Calculated properties

Compound	Space group	Case	Method	Remark	Volume [Å³/atom]	measured
W2InScN6	No. 6	-2% biaxial strain parallel to (100)	SevenNet-0 (machine-learned potential)	-	14.0	-
ZrSnO4	Cmmm	-	LDA	-	12.1	-
ZrBi2O5	No. 36	-	r2SCAN	-	16.7	-
Pt4Rh6LiAu	I4/mmm	-	HSE12s	-	14.2	-
Mn3VNb2	No. 123	+1% biaxial strain parallel to (110)	HSE06	-	13.4	-
AlIn5P6	No. 156	-	PET-OMAD-S (machine-learned potential)	-	24.5	-
AcNaSbH	No. 187	under uniaxial strain of -1% in the [0001] direction	rVV10	-	24.0	-
PdPt4MgSb	No. 123	-	r2SCAN	-	16.9	-
Al6BAs7	No. 160	-	revPBE0	-	21.9	-
TlInZnSiTe4	I222	-	r2SCAN	-	30.9	-
ordered Cs0.5Rb1.5Se	No. 115	-	PET-OMat-S (machine-learned potential)	-	46.4	-
Sr2SeH2	No. 164	-	MACE-MPA-0 (machine-learned potential)	-	22.8	-
In2Au4SbBi	No. 69	-	HISS	doubtful: it relaxed to a cell whose proportions differ from the given one's by over 8%	23.6	-
CsCl-type InLa	-	-	LDA	-	28.6	-
paramontroseite VO2	Pnma	-1% biaxial strain in the (001) plane	MACE-MPA-0 (machine-learned potential)	-	11.3	unstrained VO2 (Pnma): volume 11.21 Å³/atom (diffraction)
Cu4Ca2SeO3	No. 8	-	r2SCAN	-	14.0	-
NbKS3	No. 38	-	PET-OMAD-S (machine-learned potential)	-	23.0	-
NiRu3	C2/m	-	HSE12s	-	12.5	-
BIn3N3P	No. 38	-	PBEsol	-	14.6	-
ordered CdS0.25Se0.75	No. 6	-1.6% biaxial strain parallel to (001)	r2SCAN	-	27.6	-
Mo2W2Ge3Si5	No. 99	-	SevenNet-l3i5 (machine-learned potential)	-	14.3	-
Au4Ta	No. 87	-	HSE06	-	17.3	-
ReW2S5Te	No. 8	-	rVV10	-	20.1	-
La3P2S	No. 164	-	HSE12s	-	26.9	-